How well do first-principles methods describe hexagonal perovskite Ba5Ta4O15?

### Lattice constant c
| source | value | notes |
|---|---|---|
| PBE | 11.95 Å | calculated |
| rev-vdW-DF2 | 11.83 Å | calculated |
| HSE06+D3 | 11.71 Å | calculated |
| PBE0 | 11.86 Å | calculated |
| PBEsol | 11.76 Å | calculated |
| BLYP | 12.12 Å | calculated |
| HSEsol | 11.73 Å | calculated |
| revPBE+D3 | 11.85 Å | calculated |
| RPBE | 12.11 Å | calculated |
| LDA | 11.63 Å | calculated |
| r2SCAN+D4 | 11.82 Å | calculated |
| r2SCAN | 11.85 Å | calculated |
| r2SCANh | 11.83 Å | calculated |
| HSE06 | 11.86 Å | calculated |
| expt. | 11.802 Å | powder XRD |
| expt. | 11.82 Å | diffraction |
| expt. | 11.82 Å | 298 K, powder X-ray diffraction |
| expt. | 11.75 Å | Ba5Ta4O15 type |

### Lattice constant a
| source | value | notes |
|---|---|---|
| HSE06 | 5.789 Å | calculated |
| PBE | 5.839 Å | calculated |
| HSE06+D3 | 5.74 Å | calculated |
| revTPSS | 5.797 Å | calculated |
| optB86b-vdW | 5.796 Å | calculated |
| r2SCANh | 5.788 Å | calculated |
| B3LYP | 5.853 Å | calculated |
| vdW-DF-cx | 5.775 Å | calculated |
| LDA | 5.712 Å | calculated |
| MS2 | 5.783 Å | calculated |
| PBE0 | 5.791 Å | calculated |
| r2SCAN | 5.8 Å | calculated |
| PBEsol | 5.763 Å | calculated |
| AM05 | 5.775 Å | calculated |
| expt. | 5.79 Å | powder XRD |

### Band gap
| source | value | notes |
|---|---|---|
| PBEsol-1/2, on the r2SCAN structure | 4.64 eV | calculated |
| r2SCAN+rVV10 | 3.58 eV | calculated |
| BLYP | 3.17 eV | calculated |
| PBE0, on the r2SCAN structure | 5.30 eV | calculated |
| r2SCANh | 4.45 eV | calculated |
| HISS, on the r2SCAN structure | 5.20 eV | calculated |
| GW (G₀W₀@r2SCAN) | 5.09 eV | calculated |
| r2SCAN+rVV10, corrected for spin-orbit coupling | 3.47 eV | calculated |
| PBE+D3 | 3.14 eV | calculated |
| r2SCAN | 3.62 eV | calculated |
| HSE06 | 4.55 eV | calculated |
| LDA | 3.05 eV | calculated |
| mTASK, on the r2SCAN structure | 4.43 eV | calculated |
| PBE0 | 5.39 eV | calculated |
| expt. | 4.06 eV | optical gap, undoped |
| expt. | 3.9 eV | layered perovskite type, powder |
| expt. | 3.98 eV | powder, UV-vis diffuse reflectance |

### Volume
| source | value | notes |
|---|---|---|
| revPBE+D3 | 14.43 Å³/atom | calculated |
| optB88-vdW | 14.49 Å³/atom | calculated |
| HSE06 | 14.35 Å³/atom | calculated |
| revTPSS | 14.34 Å³/atom | calculated |
| LDA | 13.69 Å³/atom | calculated |
| r2SCAN0 | 14.19 Å³/atom | calculated |
| PBE | 14.7 Å³/atom | calculated |
| PBEsol | 14.1 Å³/atom | calculated |
| r2SCAN | 14.38 Å³/atom | calculated |
| vdW-DF2 | 15.45 Å³/atom | calculated |
| r2SCANh | 14.3 Å³/atom | calculated |
| rev-vdW-DF2 | 14.37 Å³/atom | calculated |
| MS2 | 14.27 Å³/atom | calculated |
| r2SCAN50 | 14.01 Å³/atom | calculated |
| expt. | 14.29 Å³/atom | 298 K, diffraction |
| expt. | 14.23 Å³/atom | diffraction |

### Static dielectric constant
| source | value | notes |
|---|---|---|
| PBE+D3 | 42 | calculated |
| PBE0 | 42.1 | calculated |
| r2SCAN+D3 | 35.5 | calculated |
| r2SCAN+D4 | 37.2 | calculated |
| HSE06 | 43 | calculated |
| r2SCAN | 38.77 | calculated |
| PBE | 54.2 | calculated |
| PBEsol | 39.91 | calculated |
| r2SCAN0 | 34.9 | calculated |
| r2SCANh | 37.4 | calculated |
| RPBE | 96.9 | calculated |
| revPBE+D3 | 42.5 | calculated |
| HSEsol | 35.2 | calculated |
| LDA | 34.7 | calculated |
| expt. | 28 | ceramic, at 5.55 GHz |
| expt. | 30 | ceramic, at microwave frequencies |